{"formula": "Pb2ZnBeSb2As2", "sg": "#1", "xc": "optPBE-vdW", "volume [Å³/atom]": 29.2}
{"formula": "Sb2S2Se", "sg": "R-3m", "xc": "rev-vdW-DF2", "volume [Å³/atom]": 25.2}
{"formula": "SnSi2", "sg": "#156", "case": "+1.2% biaxial strain in the (0001) plane", "xc": "r2SCAN", "volume [Å³/atom]": 25.2}
{"formula": "Ga2InCo4Mn", "sg": "#47", "xc": "PBEsol", "volume [Å³/atom]": 12.2}
{"formula": "Zn2Mg2Ba", "sg": "#12", "xc": "HSE06", "volume [Å³/atom]": 27.9}
{"formula": "Al3PAs2", "sg": "#119", "case": "at 2 GPa", "xc": "r2SCAN", "volume [Å³/atom]": 21.5}
{"formula": "Ru5WSi4", "sg": "#123", "xc": "r2SCAN", "volume [Å³/atom]": 12.8}
{"formula": "CaMgSb", "sg": "I4/mmm", "xc": "MS-PBEl", "volume [Å³/atom]": 27.5}
{"formula": "SnIn2ZnN4", "sg": "#82", "xc": "HISS", "volume [Å³/atom]": 14.1}
{"formula": "BaSeI", "sg": "#71", "xc": "PET-MAD-S 1.6 (machine-learned potential)", "volume [Å³/atom]": 41.6}
{"formula": "BaMg2Cu2", "sg": "I4/mmm", "case": "+1.5% uniaxial strain along [001]", "xc": "PET-OMat-S (machine-learned potential)", "volume [Å³/atom]": 24.0}
{"formula": "TaAsO5", "sg": "#129", "case": "-3.6% uniaxial strain along [110]", "xc": "HSE06", "volume [Å³/atom]": 12.7}
{"formula": "CsNaMoCl6", "sg": "P312", "case": "-2.4% biaxial strain in the (0001) plane", "xc": "PBEsol", "volume [Å³/atom]": 32.5}
{"formula": "InCu2LaO4", "sg": "#164", "xc": "LDA", "volume [Å³/atom]": 15.7}
{"formula": "Ag2BaSiS4", "sg": "#23", "xc": "r2SCAN", "volume [Å³/atom]": 23.2}
{"formula": "1T-PdSe2", "sg": "P-3m1", "xc": "LDA", "volume [Å³/atom]": 18.7, "expt.": "PdSe2 (Pbca): volume 21.20 Å³/atom (diffraction)"}